DFT results

compound & symmetry & case & functional & result & measured \\
\hline
CsLiInCl5 & P4/nmm & - & r2SCAN+rVV10 & volume 25.2 Å³/atom & - \\
orthorhombic ZnVF₄ & Cmmm & - & r2SCAN+U & density 4.43 g/cm³; energy above competing phases 3 meV/atom & - \\
rhombohedral MgGaSbTe & R3m & - & r2SCAN+rVV10 & magnetic moment 0.00 μB/atom & - \\
rhombohedral KTlFe₂O₄ & R3̄ & temperature: 800 & PET-OMat, by classical dynamics at 300 K & linear thermal expansion at 300 K in dynamics under a universal potential 22.2 10⁻⁶/K & - \\
monoclinic Co₂B₂O₅ (cobalt pyroborate) & C2 & - & r2SCAN+U & volume 13.5 Å³/atom & Co2B2O5 (P-1): volume 9.05 Å³/atom (diffraction) \\
Li5SiP3 & Imm2 & - & r²SCAN & calculated band gap 0.60 eV & - \\
tetragonal CsLiSe & P4/nmm & - & HSEsol & volume 28.0 Å³/atom & - \\
Mn3C & Pnma & - & GGA-PBE & formation energy -0.06 eV/atom & formation enthalpy -3.6 kcal/mol (298 K) \\
orthorhombic ScCrP & Pnma & NM calculation & r²SCAN & calculated band gap 0.00 eV & - \\
orthorhombic BaRhO₃ (barium rhodate) & Cmcm & - & r²SCAN & density 7.18 g/cm³; energy above competing phases 117 meV/atom; cohesive energy 4.95 eV/atom; states at Fermi level 0.22 per eV per atom & - \\
hexagonal Mg₃Au & P6₃/mmc & - & GGA-PBE & shear modulus 29 GPa; Young's modulus 75 GPa & - \\
CsBe2F5 & P31m & - & HSE & magnetic moment 0.00 μB/atom & - \\
EuNiAl4 & Pmma & - & r²SCAN & volume 17.8 Å³/atom & - \\
monoclinic Li₂ThSe₃ & C2/m & - & HSE & calculated least direct gap 2.72 eV & - \\
Li2AuBi & Cmcm & - & r²SCAN & volume 21.2 Å³/atom & Li2AuBi (F-43m): volume 18.38 Å³/atom (diffraction) \\
hexagonal CaCdO₂ & P6₃/mmc & - & r2SCANh & formation energy -2.19 eV/atom & - \\